{"formula": "VFeAs2", "sg": "P21/m, #11", "xc": "r²SCAN", "volume [Å³/atom]": 15}
{"formula": "NiAsP", "sg": "Pmn21, #31", "xc": "r²SCAN", "volume [Å³/atom]": 15}
{"formula": "KBiF4", "sg": "P4/mmm, #123", "xc": "r²SCAN", "volume [Å³/atom]": 16}
{"formula": "AgPt7O16", "sg": "P-1", "xc": "r²SCAN", "volume [Å³/atom]": 11}
{"formula": "Na3YCl6", "sg": "Fddd", "experiment": "Na3YCl6 (P21/c): volume = 25.23 Å³/atom (293 K, diffraction)", "xc": "r2SCAN+rVV10", "volume [Å³/atom]": 26}
{"formula": "Mn3Fe6Ga3Ge2", "sg": "P-6m2, #187", "xc": "r²SCAN", "volume [Å³/atom]": 14}
{"formula": "LiScO2", "sg": "I41/amd, #141", "xc": "r²SCAN", "volume [Å³/atom]": 10}
{"formula": "CdClF", "sg": "P4/nmm, #129", "xc": "r2SCAN+rVV10", "volume [Å³/atom]": 16}
{"formula": "CsScO2", "sg": "R-3m, #166", "xc": "r²SCAN", "volume [Å³/atom]": 16}
{"formula": "Mg2Pt", "sg": "I4/mcm", "xc": "r²SCAN", "volume [Å³/atom]": 19}
{"formula": "YPt3", "sg": "R-3m, #166", "experiment": "YPt3 (Pm-3m): volume = 16.93 Å³/atom (diffraction)", "xc": "r²SCAN", "volume [Å³/atom]": 17}
{"formula": "C11H9O10", "sg": "P-3", "xc": "PBE0", "volume [Å³/atom]": 14}
{"formula": "BaAg", "sg": "Pnma, #62", "experiment": "volume = 35.86 Å³/atom (diffraction)", "xc": "r²SCAN", "volume [Å³/atom]": 36}
{"formula": "AgAl5S8", "sg": "P4332, #212", "xc": "r2SCAN+rVV10", "volume [Å³/atom]": 18}
{"formula": "LiMgInF6", "sg": "P312", "xc": "r²SCAN", "volume [Å³/atom]": 12}
{"formula": "Cs2PtF6", "sg": "Fm-3m", "xc": "r²SCAN", "volume [Å³/atom]": 20}
{"formula": "Y3Cu4Ge4", "sg": "Immm, #71", "xc": "r²SCAN", "volume [Å³/atom]": 18}
{"formula": "YTeBr", "sg": "Pmmn, #59", "xc": "r2SCAN+D4", "volume [Å³/atom]": 35}
{"formula": "Be4SbTe2I", "sg": "I-42m, #121", "xc": "r2SCAN+rVV10", "volume [Å³/atom]": 23}
{"formula": "VCoNi2", "sg": "Ama2, #40", "xc": "r²SCAN", "volume [Å³/atom]": 11}
{"formula": "Sr2BiInO6", "sg": "R-3, #148", "xc": "r²SCAN", "volume [Å³/atom]": 14}
{"formula": "BaYBi", "sg": "I4/mmm, #139", "xc": "PBE", "volume [Å³/atom]": 38}
{"formula": "Ba3Al2Si2", "sg": "Immm", "experiment": "volume = 29.86 Å³/atom (diffraction)", "xc": "r²SCAN", "volume [Å³/atom]": 32}
{"formula": "LaPdAs", "sg": "P63/mmc, #194", "xc": "r²SCAN", "volume [Å³/atom]": 22}